{"compound": "Ge2HfNiSi2", "space_group": "C2, No. 5", "method": "PET-OMat-S (machine-learned potential)", "lowest optical-branch frequency at the BZ center (negative for an imaginary mode) [cm-1]": -37.41}
{"compound": "CdSSeZn", "space_group": "R3m, No. 160", "system": "+1% biaxial strain in the (0001) plane", "method": "PBEsol", "lowest optical-branch frequency at the BZ center (negative for an imaginary mode) [cm-1]": 46.09}
{"compound": "Ge2TaTi", "space_group": "R-3m, No. 166", "method": "PBE", "basal-plane ρλ [10⁻¹⁶ Ω m²]": 12.88, "ρλ figure of merit for c-axis transport [10⁻¹⁶ Ω m²]": 15.03}
{"compound": "C2HfN3Ti4", "space_group": "Imm2, No. 44", "system": "+2% biaxial strain in the (001) plane", "method": "PBE", "cell parameter a [Å]": 3.149, "b-axis length [Å]": 4.427, "length of lattice vector c [Å]": 15.25, "density [g/cc]": 6.810, "average nearest-neighbour interatomic distance [Å]": 2.164, "shortest Ti–neighbor distance in the first coordination shell [Å]": 2.123}
{"compound": "NbMoAs2", "space_group": "Pmm2", "system": "+2% biaxial strain in the (010) plane", "method": "PBE", "N(E) within ~0.2 eV of E_F [states/eV per atom]": 0.448, "⟨v_F⟩ [10⁵ m/s]": 3.560}
{"compound": "C2N3Nb3Zr2", "space_group": "Cm, No. 8", "system": "+4.5% uniaxial strain along [100], other dimensions held", "method": "r²SCAN", "remark": "doubtful: it includes the strain energy of another functional's geometry", "ΔE vs. the undeformed cell [meV atom⁻¹]": 12.40}
{"compound": "Hf3W3Al2C4", "space_group": "P3m1", "method": "SCAN", "N(E) within ~0.4 eV of E_F [states/eV per atom]": 0.379}
{"compound": "AuMn2Pd", "space_group": "Fm-3m, No. 225", "method": "LDA (VWN)", "remark": "not the ground state", "N(E) within ~0.2 eV of E_F [states/eV per atom]": 0.694, "⟨v_F⟩ [10⁵ m/s]": 5.299, "spin polarization ratio near the Fermi energy [%]": -54.49, "highest spin magnetic moment among all atomic sites [μ_B]": 3.732}
{"compound": "GeSSnTe", "space_group": "P4/mmm, No. 123", "system": "at 2 GPa", "method": "LDA", "computed VBM–CBM gap [eV]": 0.00}
{"compound": "HfO4Sn", "space_group": "Cmmm, No. 65", "system": "+3% biaxial strain in the (001) plane, other dimensions held", "method": "PET-OMat-S (machine-learned potential)", "ΔE vs. the undeformed cell [meV atom⁻¹]": 25.26, "⟨σ_∥⟩ (tension positive) [GPa]": 9.847}
{"compound": "AsGa3P2", "space_group": "P3m1, No. 156", "method": "LDA", "ΔE_f [eV/atom]": -0.36}
{"compound": "Hf2N4Si", "space_group": "I-42d, No. 122", "method": "PBE0@PBE", "computed VBM–CBM gap [eV]": 3.45}
{"compound": "GeSi3", "space_group": "R3m, No. 160", "method": "PBEsol", "mean atomic volume [Å³/atom]": 21.1}
{"compound": "CO2", "space_group": "Ima2, No. 46", "method": "HSE06@PBE", "computed VBM–CBM gap [eV]": 9.44}
{"compound": "Al4Ba", "space_group": "I4/mmm, No. 139", "system": "-0.75% uniaxial strain along [001]", "method": "PBEsol", "mean atomic volume [Å³/atom]": 22.8}
{"compound": "GeSi3O8", "space_group": "C2", "method": "SevenNet-l3i5+D3(BJ) (machine-learned potential)", "mean atomic volume [Å³/atom]": 14.1}
{"compound": "tetragonal As2BaNi2", "space_group": "I4/mmm, No. 139", "method": "PBEsol", "cell parameter a [Å]": 4.067, "length of lattice vector c [Å]": 11.67, "density [g/cc]": 6.960, "average nearest-neighbour interatomic distance [Å]": 2.542, "shortest Ni–neighbor distance in the first coordination shell [Å]": 2.332, "distance from Ni to its farthest first-shell neighbor [Å]": 2.332, "experimental value": "a = 4.144, c = 11.656 Å (single crystal, 250 K, single-crystal X-ray diffraction)"}
{"compound": "O6Sr2TiZr", "space_group": "I4/m, No. 87", "method": "PBE", "computed minimum direct energy gap [eV]": 2.556}
{"compound": "B2 CoAl", "space_group": "Pm-3m", "method": "PBEsol", "mean atomic volume [Å³/atom]": 11.2}
{"compound": "Mn3PO7", "space_group": "R3m", "method": "r²SCAN", "magnetic moment [Bohr magnetons per atom]": 1.09}
{"compound": "HfO5W", "space_group": "Pmn2_1, No. 31", "method": "PBE", "computed minimum direct energy gap [eV]": 0.962}
{"compound": "S3Se5Ta4", "space_group": "Pm, No. 6", "system": "-1% biaxial strain in the (001) plane", "method": "PBE+D3(BJ)", "ΔE vs. the undeformed cell [meV atom⁻¹]": 3.500, "⟨σ_∥⟩ (tension positive) [GPa]": -2.360}
{"compound": "AlBP2", "space_group": "P1, No. 1", "system": "Cm order", "method": "PET-OMat-S (machine-learned potential)", "mean atomic volume [Å³/atom]": 16.0}
{"compound": "Fe2MnPd3", "space_group": "P4/mmm, No. 123", "system": "+1.5% shear strain between [001] and [100]", "method": "PET-OMat-S (machine-learned potential)", "ΔE vs. the undeformed cell [meV atom⁻¹]": 0.881, "shear component of the stress tensor [GPa]": 1.317}